At the DFT-PBEsol level, Sc4TiMnNi6 (P-3m1) shows a mean atomic volume of 14.0 Å³/atom. According to DFT-r2SCAN, monoclinic GaPt₄Y₄ (C2/m, #12) has a mean atomic volume of 21.6 Å³/atom. At the EAM (force field) level, monoclinic Ni₄CoFe₃ (C2/m, #12) shows a mean atomic volume of 11.2 Å³/atom. According to PET-OMat-S (machine-learned potential), tetragonal GaNi₃Co₄ (I4/mmm, #139) (-1% (001) biaxial strain) has a mean atomic volume of 11.1 Å³/atom. According to HSE12s, tetragonal Al₄AgCo₃ (P4/mmm, #123) has a mean atomic volume of 12.4 Å³/atom. At the DFT-PBEsol level, hexagonal Au (P6/mmm, #191) shows a mean atomic volume of 18.6 Å³/atom. In experiments on Au (Fm-3m), the volume is 16.96 Å³/atom (diffraction). At the DFT-HSE06 level, MgCdGe (F-43m) (+0.75% uniaxial strain along [111]) shows a mean atomic volume of 22.3 Å³/atom. At the vdW-DF2 level, L12 AlNi₃ (+1.6% strain applied along the [111] axis) shows a mean atomic volume of 12.2 Å³/atom. According to DFT-r2SCAN, monoclinic Cd₂BaCs₂S₄ (C2/m, #12) has a mean atomic volume of 32.5 Å³/atom. At the PET-MAD-S 1.6 (machine-learned potential) level, monoclinic Mo₃CrV₈ (C2/m, #12) (+1.5% (100) biaxial strain) shows a mean atomic volume of 14.1 Å³/atom. According to DFT-r2SCAN, monoclinic TiZrHf₂N₄ (C2/m, #12) (-3% (100) biaxial strain) has a mean atomic volume of 10.8 Å³/atom. At the DFT-HSE06 level, trigonal TlSrO₆Br (P312, #149) (remark: doubtful: two programs disagree under PBEsol) shows a mean atomic volume of 14.5 Å³/atom.